DFT results

W6Cr7 in R-3m, +0.75% biaxial strain in the (0001) plane / SCAN / theoretical band gap: 0.00 eV
Bi3Sb3Se4S2 in P3m1, at 4.5 GPa / DFT-LDA / theoretical band gap: 0.00 eV
TiTa8AlC6 in P-6m2 / DFT (PBEsol) / theoretical band gap: 0.00 eV
YScAlN3 in P3m1, +1.5% biaxial strain in the (0001) plane / r2SCAN meta-GGA / theoretical band gap: 0.76 eV
MgSiNSb in P3m1, -1% uniaxial strain along [0001] / GW (G0W0@LDA) / theoretical band gap: 0.79 eV
InPbS in R-3m, at 2 GPa / r2SCAN meta-GGA / theoretical band gap: 0.00 eV
LaBiFe2O6 in R32, spins alternating (0001) planes / LAK / theoretical band gap: 1.82 eV [observed: LaBiFe2O6 (orthorhombic perovskite, Pnma): band gap 2.17 eV (ceramic, UV-Vis-NIR diffuse reflectance)]
marcasite-type ruthenium diarsenide in Pnnm, +3% biaxial strain in the (001) plane, other dimensions held / HSE06@PBE / theoretical band gap: 0.98 eV [observed: unstrained RuAs2 (Pnnm): band gap 0.8 eV (powder, 300 K, optical reflectance)]
In2AlN3 in P3m1 / GW (G0W0@PBE) / theoretical band gap: 0.81 eV
LiGaSiO4 in I2_12_12_1, at 3 GPa / DFT-LDA / theoretical band gap: 3.92 eV
SbBP2 in P3m1, at 1.5 GPa / DFT (PBEsol) / theoretical band gap: 0.00 eV
KMgP in P4/nmm, -4.5% biaxial strain in the (110) plane, other dimensions held / GW (G0W0@PBE) / theoretical band gap: 3.16 eV
Ge2Sc2Te5 in P-3m1, +1.2% biaxial strain in the (0001) plane / HSEsol / theoretical band gap: 1.12 eV
Pt2SSe3 in P-3m1, P-3m1 order with 12% unlike pairs / DFT-LDA / theoretical band gap: 0.00 eV
SnSiO4 in P2_1/c, at 2.5 GPa / revTPSS / theoretical band gap: 2.40 eV
MgZnO2 in P4/mmm, -0.75% biaxial strain in the (100) plane / GW (G0W0@PBE) / theoretical band gap: 3.12 eV [observed: Mg0.5Zn0.5O (alloy): band gap 4.5 eV (film)]
Ti2NbS2Se4 in P3m1 / rev-vdW-DF2 / theoretical band gap: 0.00 eV
rock-salt zirconium mononitride, at 5 GPa / DFT (PBE) / theoretical band gap: 0.00 eV [observed: ZrN (NaCl type, Fm-3m) at ambient pressure: band gap 0 eV (a metal, no gap)]
aluminium oxide in R3m, +2.4% uniaxial strain along [0001] / PW91 / theoretical band gap: 4.00 eV [observed: unstrained Al2O3 (R-3c): band gap 8.8 eV]
Ta2S5 in Pmmn / RPBE / theoretical band gap: 1.15 eV
Sn3GeO8 in C2/m, +1% biaxial strain in the (001) plane / HSE06@PBE / theoretical band gap: 2.57 eV
Ga2AlP2As in P3m1, -3.6% biaxial strain in the (0001) plane / DFT (PBEsol) / theoretical band gap: 0.80 eV
zinc-blende gallium(III) phosphide in F-43m, +1.5% shear strain between [110] and [001] / GW (G0W0@PBE) / theoretical band gap: 2.08 eV [observed: unstrained GaP (F-43m): band gap 2.26 eV (300 K)]
SnGe2O6 in C222 / DFT (PBE) / theoretical band gap: 2.53 eV